Computed values

compound	space group	case	method	remark	result	lab value
hexagonal LaCl3(0001) slab	-	t_film = 6.6 Å	DFT (PBE)	-	E_vac − E_VBM 6.94 eV	-
ordered Ga0.6Al0.4As0.4Sb0.6	Cm	neutral Ga antisite on the Al site (Ga(Al)), 30-atom supercell	HSE06@PBE	-	calculated widest band gap in the vicinity of the Fermi level 0.894 eV; calculated gap between the highest occupied and lowest unoccupied levels 0.894 eV	-
ordered Hf0.5Zr0.25Ti0.25O2	Pm	neutral Hf vacancy (V(Hf)) (site 1 of 2), pure-element reservoirs, 24-atom supercell	MACE-MPA-0 (machine-learned potential)	-	energy of formation 14.42 eV	-
CuAl2-type Ta2Ni	I4/mcm	-	optB88-vdW	-	near-Fermi-level density of states (DOS, window half-width ≈ 0.2 eV) 1.022 states/eV per atom	-
FeCo2	P-3m1	-	PET-OMat-S (machine-learned potential)	-	E_form 0.04 eV atom⁻¹	-
gamma-LiAlO2(001) slab	-	t_film = 9.4 Å	HSE06@PBE	-	E_vac − E_VBM 7.65 eV	-
SnPtS2Se2	P3m1	neutral Se vacancy (V(Se)) (next to 3 Sn), pure-element reservoirs, 24-atom supercell	vdW-DF-cx	doubtful: it includes the strain energy of another functional's geometry	energy of formation 1.22 eV	-
ordered TiPtGe0.5Si0.5	R3m	-	GLLB-SC	-	harmonic average of the effective mass of holes over crystal directions 0.673 m_e	-
Hf3TiC2N2	P4mm	-	PBE+rVV10L	-	near-Fermi-level density of states (DOS, window half-width ≈ 0.4 eV) 0.238 states/eV per atom	-
AlB2N2P(100) slab	Imm2	t_film = 5.1 Å	DFT (PBEsol)	-	surface formation energy 1.46 J/m2	-
Hf2Au	-	(110) surface slab, t ≈ 9 Å, outermost Au atoms replaced with Zn	DFT (PBEsol)	doubtful	distance from a substituent to the closest unsubstituted atom of the slab 2.914 Å	-
wurtzite BP	P63mc	neutral P-on-B antisite, 36-atom cell	DFT (PBE)	-	average displacement of first-nearest-neighbor atoms away from the defect site 0.207 Å; largest displacement magnitude among host-lattice atoms 0.226 Å	-
corundum-type V2O3	R-3c	(0001) surface, 9.6 Å film	RPBE	-	near-Fermi-level density of states (DOS, window half-width ≈ 0.2 eV) 0.504 states/eV per atom; electron spin polarization in an energy window around EF 82.91 %; maximum site-projected spin moment 1.725 μ_B	-
CuInW2O8	C2/c	-	DFT (PBE)	-	average volume per atom 12.0 Å³/atom	volume 11.68 Å³/atom (diffraction)
ordered HfTe1.5S1.5	Pm	-	r2SCAN+D3(BJ)-ATM	-	near-Fermi-level density of states (DOS, window half-width ≈ 0.2 eV) 0.153 states/eV per atom	-
Bi	-	(11-20) surface slab, t ≈ 12 Å, outermost Bi atoms replaced with Sn	DFT (PBE)	-	near-Fermi-level density of states (DOS, window half-width ≈ 0.2 eV) 0.615 states/eV per atom	-
CuTi2S4	I41/amd	Zn at the Cu position (Zn(Cu)), 1 out of 4	DFT (PBE)	-	lattice parameter a 7.105 Å; c-axis lattice parameter 10.06 Å; average distance from the impurity site to the 4 nearest atoms 2.306 Å; relative change in mean atomic volume 0.931 %	-
ordered Zr0.5Ti0.5C(010) slab	Pmmn	t_film = 9.6 Å	DFT (PBEsol)	-	surface formation energy 2.52 J/m2	-
HgAs2O6	P-31m	-	r2SCAN meta-GGA	-	calculated band gap 1.44 eV	-
InGa2As3	Imm2	Ge substituting for As (next to 3 Ga and 1 In), 1 in 15	SevenNet-0 (machine-learned potential)	-	substitution energy E_sub 0.69 eV	-
ordered Sn0.5Si1.5GeC	Cm	-	PET-MAD-S 1.6 (machine-learned potential)	doubtful: the cell and its end members may not have kept one structure	energy of mixing ΔE_mix (reference states: SnSi3Ge4 and SnSi3C4, both in space group Cm) 31.50 meV/atom	-
Al3PAsSb	P3m1	neutral Al vacancy (V(Al)) (next to 3 As and 1 Sb), 24-atom supercell	DFT (PBEsol)	doubtful	total spin moment per cell 0.296 μ_B; maximum site-projected spin moment 0.017 μ_B	-
Sr2HfTiO6	I4/m	neutral O vacancy (4-fold site), 30-atom cell, from the pure elements	DFT (PBEsol)	-	energy of formation 6.39 eV	-
LaIrGe3(100) slab	I4mm	t_film = 4.4 Å	r2SCAN meta-GGA	-	average nearest-neighbor distance ⟨dNN⟩ 2.607 Å; slab thickness between the outermost nuclei 2.906 Å; min. internuclear distance 2.454 Å	-